Simulation summary

crystal & space group & system & functional & remark & highest-frequency Γ mode without LO–TO splitting [cm-1] & experimental value \\
\hline
HgCdSeTe & Pmm2 & on the lattice of HgZnSeTe & DFT-r2SCAN & without LO-TO splitting & 208 & - \\
CuAlCl4 & P-42c & - & DFT-PBEsol & without LO-TO splitting & 500 & - \\
coesite (SiO2) & C2/c & -4.5% biaxial strain in the (001) plane & Vashishta (force field) & without LO-TO splitting & 650 & unstrained SiO2 (rutile (stishovite), P42/mnm): highest zone-centre phonon 967 cm⁻¹ (Raman scattering) \\
Ruddlesden-Popper Ba2SnO4 & I4/mmm & -2.4% biaxial strain in the (001) plane & vdW-DF-C09 & without LO-TO splitting & 713 & - \\
Al2PSb & R3m & +0.8% biaxial strain in the (0001) plane & PET-MAD-S 1.6 (machine-learned potential) & without LO-TO splitting & 405 & - \\
monoclinic Y$_2$LiNaSe$_4$ & Cm & - & SevenNet-l3i5 (machine-learned potential) & without LO-TO splitting & 242 & - \\
orthorhombic Hf$_3$PbSe$_8$ & Cmmm & - & DFT-PBEsol & without LO-TO splitting & 237 & - \\
rock-salt InP & Fm-3m & on the lattice of InAs & DFT-PBEsol & without LO-TO splitting & 109 & unstrained InP (zincblende, F-43m): highest zone-centre phonon 308.2 cm⁻¹ (4.2 K, quoted from earlier work) \\
rhombohedral Ge$_9$Si & R3m & - & GFN1-xTB (tight binding) & without LO-TO splitting & 312 & - \\
rhombohedral MgCd$_3$S$_3$Se & R3m & - & PET-OMAD-S (machine-learned potential) & without LO-TO splitting & 327 & - \\
cubic FeSe$_2$ (iron diselenide) & Pa-3 & - & DFT-PBEsol & without LO-TO splitting & 314 & - \\
fluorite-type barium dichloride & - & +0.75% uniaxial strain along [001] & DFT-PBE & without LO-TO splitting & 154 & - \\